Simulation summary

* Al7P3Sb4 (space group R3m): PW91 mean atomic volume 26.3 Å3/atom
* ilmenite-type manganese metastannate, ε_biax = -1.5% in the (0001) plane: LDA+U maximum local spin moment 4.605 Bohr magnetons
* SnSi₄C₃Ge₂ (space group R3m), at p = 4.5 GPa: r2SCAN+rVV10 average DOS within approximately ±0.2 eV of the Fermi level 0.146 states/eV per atom
* CdZn2In2O6 (space group R3m): SevenNet-0 (machine-learned potential) modulus of rigidity (Hill average) 34.87 GPa, modulus of elasticity (Hill average) 95.82 GPa, C11 185.5 GPa, C12 123.0 GPa, C13 84.97 GPa, C33 189.1 GPa
* Co₃Ti₃Si₂Ge (space group P6̄): PBE total magnetic moment per atom 0.04 μB/atom
* ordered Mg₀.₅Cd₀.₅Cr₂Se₄ (space group F4̄3m), AFM, alternating (001) planes: PBEsol mean atomic volume 21.5 Å3/atom
* Ba3Ti2SnO9 (space group Cmmm), -2% biaxial strain in the (001) plane: PBE longest Ti–neighbour distance in the first coordination sphere 2.075 Å, out-of-plane strain normal to (001) 1.517 %
* Ti₂ZrN₃ (space group C2/m), (010) in-plane biaxial strain of +2.4%, no out-of-plane cell relaxation: LDA average DOS within approximately ±0.4 eV of the Fermi level 0.417 states/eV per atom
* MnV₂Lu₃Ge₆ (space group Cmmm): PBE total magnetic moment per atom 0.00 μB/atom
* Cs₂PtCl₆ (cesium hexachloroplatinate) (space group Fm3̄m): HSE06@PBE computed band gap E_g 3.44 eV [measured: optical gap = 2.16 eV (powder)]
* SnTiO₄ (space group Pnc2), -2.4% axial strain along [010] at fixed cross-section: GLLB-SC (remark: doubtful) direction-averaged hole mass m_h (harmonic mean) 1.837 m₀
* MgCu2O3 (space group P4mm), at 6 GPa: LDA (remark: doubtful) average DOS within approximately ±0.4 eV of the Fermi level 0.334 states/eV per atom
* Zn₂SnPSb (space group P4mm): LDA average DOS within approximately ±0.2 eV of the Fermi level 0.351 states/eV per atom
* PtRuBe₂ (space group P4/mmm), at p = 4 GPa: r2SCAN+rVV10 mean atomic volume 10.7 Å3/atom
* Ag₂Li (space group Fd3̄m): AM05 computed band gap E_g 0.00 eV
* Sb₂SeTe₂, nanosheet: PET-OMat-S (machine-learned potential) lowest optical-branch frequency at the BZ center (negative for an imaginary mode) 46.94 cm⁻¹
* Pd₃FeTmC (space group Pnma): PBE cell parameter a 5.796 Å, cell length b 5.311 Å, c-axis length 11.72 Å
* 21R-SiC (space group R3m), +3.6% biaxial strain in the (0001) plane, other dimensions held: LDA computed band gap E_g 1.70 eV [measured: unstrained SiC (21R, R3m): band gap = 2.86 eV (exciton energy gap, at 4.2 or 6 K)]
* GeBiInSe₄ (space group I4̄m2): PBEsol (remark: doubtful) average DOS within approximately ±0.2 eV of the Fermi level 0.135 states/eV per atom
* HgSrPI (space group Pmm2): PBE+D3(BJ) computed minimum direct band gap 0.951 eV
* Al₅InN₃As₃ (space group P3m1), at p = 6 GPa: LDA average DOS within approximately ±0.4 eV of the Fermi level 0.236 states/eV per atom
* ordered Na₀.₅Li₀.₅Cl₀.₅Br₀.₅ (space group R3m), at p = 0.5 GPa: PBE (remark: without LO-TO splitting) highest phonon wavenumber at q = 0 (without LO–TO splitting) 294 cm⁻¹
* Sn3GeO8 (space group P2), +2% uniaxial strain along [010]: PBE mean atomic volume 12.0 Å3/atom
* Sn₂HfBa₃O₉ (space group Cmmm): MACE-MPA-0 (machine-learned potential) bulk modulus 139 GPa